{"formula": "La₄Ge₂SSe", "sg": "Imma", "case": "Imma ordered phase, 46% dissimilar pairs", "xc": "HSE", "remark": "doubtful: it includes the strain energy of another functional's geometry", "ΔE vs. P2/m order [meV per atom]": -0.096}
{"formula": "Nb₂Mn₃Au", "sg": "P6₃/mmc", "xc": "MACE-MPA-0 (machine-learned potential)", "GH [GPa]": 51.17, "VRH-averaged elastic modulus E [GPa]": 139.9, "C11 [GPa]": 278.1, "C12 [GPa]": 183.1, "C13 [GPa]": 112.6, "C33 [GPa]": 235.7}
{"formula": "YRu", "sg": "Pm-3m", "case": "-1.5% uniaxial strain along [111]", "xc": "M11-L", "electronic DOS in a window of about ±0.2 eV centered on the Fermi energy [states/eV per atom]": 0.582, "average Fermi velocity [10⁵ m/s]": 7.754}
{"formula": "Pb₂H₇NS", "sg": "Cc", "xc": "PET-OMat-S (machine-learned potential)", "remark": "doubtful: it includes the strain energy of another functional's geometry", "formation enthalpy [eV/atom]": -0.1}
{"formula": "Li₂SnF₆ (lithium hexafluorostannate)", "sg": "P321", "case": "(101̄0) biaxial strain, ε = +1%", "xc": "r²SCAN", "strain energy [meV per atom]": 0.548, "average in-plane stress (tensile positive) [GPa]": 0.730}
{"formula": "Cs2CdZnF6", "sg": "P4/mmm", "case": "P4/mmm order with 67% unlike pairs", "xc": "MVS", "calculated energy band gap [eV]": 4.7}
{"formula": "RbCaVI₂Cl₄", "sg": "C2", "case": "spin-unpolarized", "xc": "GGA-PBEsol", "calculated energy band gap [eV]": 0.0}
{"formula": "B2 ruthenium aluminide", "xc": "optB88-vdW", "compression modulus [GPa]": 196, "experiment": "bulk modulus 208 GPa (polycrystal, experimental column of Table 8)"}